{"compound": "Ba3Ag3Zn", "space_group": "Cmcm", "system": "(001) surface", "method": "r2SCAN", "work function φ [eV]": 2.65}
{"compound": "ThIr3B2", "space_group": "P6/mmm", "method": "r2SCAN", "density [g/cm3]": 16.49, "decomposition energy (negative if stable) [meV atom⁻¹]": 23, "crystal binding energy relative to isolated atoms [eV/atom]": 7.36, "DOS at EF [per eV per atom]": 0.31}
{"compound": "MnSb2Se4", "space_group": "C2/m", "method": "HSE06", "computed smallest direct band-gap energy Eg,dir [eV]": 1.60, "computed electronic band gap Eg with SOC included [eV]": 1.25, "experimental value": "band gap = 0.31 eV (powder, infrared diffuse reflectance)"}
{"compound": "CdAlSbTe", "space_group": "R3m", "method": "a fit to the RPA's screening (on r2SCAN's bands)", "screening wavenumber [Å⁻¹]": 1.12}
{"compound": "ordered Mg0.5Cd0.25Zn0.25S", "space_group": "I-42m", "system": "temperature: 300", "method": "HSE06", "largest eigenvalue of the κl tensor at room temperature (HSE06 + BTE) [W/(m K)]": 11.54, "average isotopically pure lattice thermal conductivity at room temperature (BTE, HSE06) [W/(m K)]": 10.90, "relative contribution of four-phonon processes to the scattering of heat-carrying modes at room temperature, from the Boltzmann transport equation with HSE06 [%]": 10.0, "mean free path above which phonons carry half of the heat at room temperature (Boltzmann transport, HSE06) [nm]": 144.1, "κ_lat (a axis, 300 K, HSE06 BTE) [W/(m K)]": 11.54, "lattice thermal conductivity along the b axis at room temperature from the Boltzmann transport equation with HSE06 [W/(m K)]": 11.54}
{"compound": "Tb2CF2", "space_group": "P-3m1", "method": "r2SCAN+D4", "density [g/cm3]": 8.26, "decomposition energy (negative if stable) [meV atom⁻¹]": -97}
{"compound": "magnesium orthostannate (Mg2SnO4)", "space_group": "P-3m1", "system": "(11-20) slab", "method": "r2SCAN", "surface formation energy [J/m2]": 0.88}
{"compound": "Hg2CdSe3", "space_group": "Imm2", "system": "temperature: 300, grain: 20", "method": "Boltzmann equation in r2SCAN", "average relative linewidth ⟨Γ/ω⟩ at room temperature from the r2SCAN phonon Boltzmann equation [%]": 7.15, "r2SCAN BTE coherent share of κ_lat at room temperature [%]": 14.57}